compound	space group	system	functional	remark	highest-frequency Γ mode without LO–TO splitting [cm-1]	experimental value
Cs2Cu2Cl2IBr	Amm2	+1.5% uniaxial strain along [001]	r2SCAN meta-GGA	without LO-TO splitting	242	-
ordered Mg0.25Zn0.75S	C2/m, #12	-	r2SCAN meta-GGA	without LO-TO splitting	312	-
Ca2SrI6	P-62m, #189	-	HSE06 hybrid DFT	without LO-TO splitting	143	-
NiPt5Fe2	I4/mmm, #139	biaxially strained by -1.2% in the (001) plane	EAM (force field)	without LO-TO splitting	221	-
Cd4ZnSTe4	R3m, #160	-	Stillinger-Weber (force field)	without LO-TO splitting	337	-
Rh5Cu	P4/mmm, #123	pressurized to 16 GPa	PET-OMat-S (machine-learned potential)	without LO-TO splitting	281	-
low-pressure Mg3BN3	-	biaxially strained by -2% in the (0001) plane	DFT (PBEsol)	without LO-TO splitting	1829	-
ordered Zr0.5Ti0.5Zn2	F-43m, #216	biaxially strained by +1.5% in the (001) plane	DFT (PBEsol)	without LO-TO splitting	292	-
chalcopyrite CdSiAs2	-	+3% [110]/[001] shear strain	B3LYP+SOC	without LO-TO splitting	375	-
Cd4S2SeTe	I-42m, #121	-	r2SCAN meta-GGA	without LO-TO splitting	264	-
stannite Cu2ZnSiTe4	I-42m, #121	pressurized to 3 GPa	PET-OMat-S (machine-learned potential)	without LO-TO splitting	361	-
BiSbSe3	Pmn21, #31	-	SevenNet-0+D3(BJ) (machine-learned potential)	without LO-TO splitting	186	-
KO	P-62m	-	DFT (PBEsol)	without LO-TO splitting	860	KO (Cmce): highest zone-centre phonon = 762 cm⁻¹ (powder, Raman)
hcp Cu	-	-	r2SCAN meta-GGA	without LO-TO splitting	255	-
TiNbRu3Ga	Amm2	+3% uniaxial strain along [001], other dimensions held	DFT (PBEsol)	without LO-TO splitting	262	-
HgZnSn2Sb4	I-4, #82	-	r2SCAN meta-GGA	without LO-TO splitting	187	-